## orthorhombic TaW(100) surface (space group Cmmm), 6.4 Å slab
LDA results
surface energy σ: 4.05 J/m2

## HfCoNiSi2 (space group I-4m2), (100) surface, 7.4 Å film
LDA results
remark: doubtful: it includes the strain energy of another functional's geometry
surface energy σ: 2.85 J/m2

## tetragonal In2GaAs3 (space group I-4m2), point defect V(As)⁰ (next to 2 Ga and 2 In), 30 atoms per supercell, pure elements as reference
LDA results
ΔEf: 2.66 eV

## monoclinic Pb2Be2MgS5 (space group C2/m)
PET-OMAD-S (machine-learned potential) results
average volume per atom: 23.1 Å³ per atom

## hexagonal BAs (space group P-6m2), nanosheet, 2 ML
rev-vdW-DF2 results
cleaving energy: 0.31 J/m2

## monoclinic NaLi5Cl4Br2 (space group C2/m)
PBEsol results
average volume per atom: 18.5 Å³ per atom

## monoclinic Ta2WMoN4 (space group Cm)
r2SCAN results
remark: doubtful: it includes the strain energy of another functional's geometry
ΔEf: -0.49 eV per atom

## orthorhombic SiP2 (space group Pbam), nanosheet, thickness 1 layer
PBE+D3(BJ) results
theoretical lowest direct band-gap energy E_dir: 1.304 eV
measured: bulk SiP2 (Pbam): optical gap = 1.89 eV (300 K, optical absorption)

## tetragonal Al2Ir (space group P4/mmm), point defect Ni(Ir), substituted fraction x = 1/8
PBE results
lattice parameter a: 4.282 angstrom
unit-cell parameter c: 2.791 angstrom
average distance from the dopant site to its 10 nearest neighbors: 2.571 angstrom
atomic volume change ΔΩ/Ω0: -1.074 %

## TaW2, (10-10) film, about 8 Å thick ({211} on the underlying cubic axes), with Mo for the outermost W
PBE results
N(E) within ~0.2 eV of EF: 0.933 states/eV per atom

## monoclinic TaW2Si6 (space group C2/m), point defect Hf(Ta), substituted fraction x = 1/5
rVV10 results
N(E) within ~0.4 eV of EF: 0.226 states/eV per atom

## rock salt ZrC(110) surface (space group Fm-3m), 10.0 Å slab
optB86b-vdW results
remark: doubtful: it includes the strain energy of another functional's geometry
surface energy σ: 3.59 J/m2
measured: ZrC (Fm-3m): mean surface energy = 0.9 J/m²

## monoclinic Mg2Cd2Se3S (space group Cm)
PBEsol results
K0: 52 GPa

## 1T-NbS2 (space group P-3m1)
PET-OMat-S (machine-learned potential) results
remark: doubtful: it includes the strain energy of another functional's geometry
ΔEf: -0.97 eV per atom
measured: NbS2 (phase not stated): formation enthalpy = -356 kJ/mol (298.15 K)

## L12 Pt3Fe
PET-OMat-S (machine-learned potential) results
remark: not the ground state
ΔEf: -0.21 eV per atom
measured: formation enthalpy = -82.6 kJ/mol (give or take 0.024)

## W2SSe3 (space group Pmn21), sheet, 1 layer
r²SCAN+rVV10 results
theoretical lowest direct band-gap energy E_dir: 1.743 eV

## diamond cubic Si (space group Fd-3m), (110) surface, 9.6 Å film, hydrogen-capped
HSE06 results
ionisation energy: 5.10 eV

## IrTe2 (space group P-3m1)
PBE+D3(BJ) results
lattice parameter a: 3.929 angstrom
unit-cell parameter c: 5.263 angstrom
measured: a = 3.93 Å (CdI2 type)

## orthorhombic Nb2WCN2 (space group Amm2), point defect Sb(Nb) (next to 2 C and 4 N), substituted fraction x = 1/10
PBEsol results
lattice parameter a: 2.875 angstrom
lattice parameter b: 2.942 angstrom
unit-cell parameter c: 15.28 angstrom
average distance from the dopant site to its 6 nearest neighbors: 2.387 angstrom
atomic volume change ΔΩ/Ω0: 1.595 %

## rhombohedral SnAl2GeO6 (space group R3)
LDA results
conduction-band effective mass: 0.70 m_0

## hexagonal ordered GaTe0.5Se0.5 (space group P6_3mc), nanosheet, 3 ML
HSE06@PBE results
theoretical lowest direct band-gap energy E_dir: 1.272 eV
measured: GaTe0.5Se0.5 (alloy, monoclinic, C2/m): band gap = 1.8 eV (nanostructure, photoluminescence)

## rock salt TiN (space group Fm-3m)
LDA results
average volume per atom: 9.1 Å³ per atom
measured: volume = 9.51 Å³/atom (diffraction)

## cubic ScGa(110) surface (space group Pm-3m), 9.5 Å slab
r2SCAN results
N(E) within ~0.2 eV of EF: 0.718 states/eV per atom

## theta-Al2O3(100) surface (space group C2/m), 22.9 Å slab
PBEsol results
ionisation energy: 6.83 eV

## monoclinic ordered Hf0.5Zr0.5O2 (space group C2/m), nanosheet, thickness 1 layer
GLLB-SC results
remark: doubtful
hole effective mass (harmonic mean over directions): 2.159 m_0

## trigonal Sn4Pt4S4SbSe11 (space group P3m1)
optB86b-vdW results
N(E) within ~0.4 eV of EF: 0.297 states/eV per atom

## Pb2SSe (space group R-3m), (11-20) surface, 8.5 Å film
WC results
ionisation energy: 4.54 eV

## L12 Pt3Mn(111) surface, 6.8 Å slab
PBE results
WF: 5.23 eV

## Ag9GaSn2 (space group P-3m1)
PBEsol results
average volume per atom: 17.6 Å³ per atom

## AlBAs2 (space group R3m)
PBE results
lattice parameter a: 3.715 angstrom
unit-cell parameter c: 18.72 angstrom
density: 4.177 g cm⁻³
mean nearest-neighbour (NN) spacing: 2.196 angstrom
separation of the closest pair of atoms: 2.084 angstrom

## LiGe2N3 (space group Cmc21), neutral Li interstitial, 36-atom cell, from the pure elements
LDA results
remark: doubtful: it includes the strain energy of another functional's geometry
ΔEf: 1.81 eV

## Na3HF2 (space group C2/m)
LDA results
ΔEf: -2.00 eV per atom